Simulation summary

GGA-PBEsol gives Pb3SrNb2O9 (space group P-3m1) (remark: without LO-TO splitting) a highest optical phonon frequency at Γ of 845 cm⁻¹.
vdW-DF2 predicts that B2PN (space group No. 122) has a directional harmonic mean hole mass ⟨1/m_h*⟩⁻¹ of 0.928 m_e.
PET-OMat-S (machine-learned potential) predicts that Cs2K2Mg4SbP3 (space group No. 107) has a volume per atom of 30.1 A^3/atom.
r²SCAN gives Li3PS4 (space group No. 121) (cell parameters taken from Li3PSe4) (remark: without LO-TO splitting) a highest optical phonon frequency at Γ of 504 cm⁻¹.
mBEEF gives Ti4RhCu3 (space group No. 99) a volume per atom of 14.2 A^3/atom.
optB86b-vdW predicts that ordered Sr0.75Ca0.25Br2 (space group No. 139) has a calculated minimum direct band gap of 3.970 eV.
GGA-PBEsol gives Ta2Ni2Ga (space group No. 65) a ΔE_f of -0.31 eV per atom.
In the lab, TiIr (P4/mmm) shows a volume of 15.21 Å³/atom (diffraction). MACE-MPA-0 (machine-learned potential) predicts that CsCl-type TiIr has a volume per atom of 14.9 A^3/atom.
PBEsol+U gives KLaTi2O6 (space group C2/m) a calculated minimum direct band gap of 3.829 eV.
GGA-PBEsol gives Sc2CuAgSe4 (space group No. 8) (remark: doubtful) an ε_s of 21.1.
r2SCANh gives Sn3GeS2Se6 (space group No. 156) (-1.6% equibiaxial strain in (0001)) a calculated VBM–CBM gap of 0.59 eV.
SCAN predicts that HfVSi (space group No. 129) has a calculated VBM–CBM gap of 0.00 eV.